DFT results

[r²SCAN] Cd2HgPt3 (Cmmm): ΔEf = -0.28 eV atom⁻¹
[PBEsol] ScFe (I4/mcm) (remark: the magnetic order is undecided): max. atomic moment = 2.07 Bohr magnetons, net magnetization = 0.27 T, absolute DOS spin polarization at EF = 24 %, ferromagnetic stabilization energy relative to the lowest competing magnetic order = 3 meV per magnetic atom
[r2SCAN+U+rVV10] VSeF2 (P21/c): ΔEf = -2.17 eV atom⁻¹
[r2SCAN+U+rVV10] VBi2O4 (C2/c): ΔEf = -1.71 eV atom⁻¹
[r²SCAN] AlScCa3Sb4 (Pbam): mass density = 4.26 g/cm^3, decomposition energy ΔEd (compound minus competing phases) = 110 meV per atom, cohesive energy Ec = 3.61 eV atom⁻¹
[r²SCAN] Ge3ReO8(010) (Pmn21): surface energy per unit area = 1.01 J m-2
[r²SCAN] V4MnNiIrSn (Pmmm): total magnetic moment per atom = 0.34 Bohr magnetons per atom
[r2SCAN+rVV10] Ba2GeTe2Se2 (P21/m): mass density = 5.32 g/cm^3, decomposition energy ΔEd (compound minus competing phases) = -10 meV per atom, cohesive energy Ec = 4.14 eV atom⁻¹
[derived from G₀W₀@HSE06] Ga3CsTe8Cl12 (P1), start: HSE06: ΔEg (G₀W₀ − HSE06) = 0.92 eV
[r²SCAN] Mo6InSe8 Chevrel phase: theoretical electronic band gap = 0.00 eV; vs measured: band gap 0 eV (Mo6PbS8 type, a metal, no gap)
[r²SCAN] Ga4Fe9Sc2Si2 (R-3m): max. atomic moment = 2.50 Bohr magnetons, net magnetization = 0.37 T, absolute DOS spin polarization at EF = 15 %, ferromagnetic stabilization energy relative to the lowest competing magnetic order = -27 meV per magnetic atom
[r2SCAN+rVV10] rhombohedral Sb2Se3 (R-3m): modulus of rigidity (G) = 22 GPa, Young's modulus = 55 GPa
[PBEsol+DMFT at 600 K] monoclinic CrS, double counting: following, kelvin: 600: magnetic-ion PDOS normalized to the total DOS at the poorer DMFT gap edge (0 when the gap is absent or determined by a wide band) = 0.00 %
[r²SCAN] Sn4Pd5Co2Sc4(100) (P-42m): work function φ = 3.98 eV
[r²SCAN] spinel Cr2MnS4: max. atomic moment = 4.14 Bohr magnetons, net magnetization = 0.54 T, ferromagnetic stabilization energy relative to the lowest competing magnetic order = -5 meV per magnetic atom; vs measured: ordered moment 4.7 μB (powder, for Mn, 4.2 K, neutron diffraction), saturation moment per atom 0.181 μB (spinel, 4.2 K, at 10 kOe)
[r²SCAN] WMn2CuN4 (I-4): bulk modulus = 143 GPa
[r2SCAN+rVV10] Mo2Cu2S5 (P-1): volume per atom = 17.0 Å3/atom
[r²SCAN] Ir2Co3Fe3 (Amm2): ΔEf = -0.10 eV atom⁻¹
[PBEsol] Al8RuFe3 (P42/mnm): ΔEf = -0.43 eV atom⁻¹
[r²SCAN] Ca3SiSe5 (R3m): theoretical electronic band gap = 2.78 eV
[r²SCAN] Nb2SiO5 (P-1): max. atomic moment = 0.12 Bohr magnetons, net magnetization = 0.00 T
[r2SCAN+rVV10] Ge3S5 (C2/c): total magnetic moment per atom = 0.00 Bohr magnetons per atom
[r2SCAN, at 300 K with vibrations] Rh4SbTe3 (P63/mmc): equilibrium volume at 300 K (r2SCAN + phonons) = 20.00 Å3/atom
[r²SCAN] CoMn2Y (P2/c): volume per atom = 16.9 Å3/atom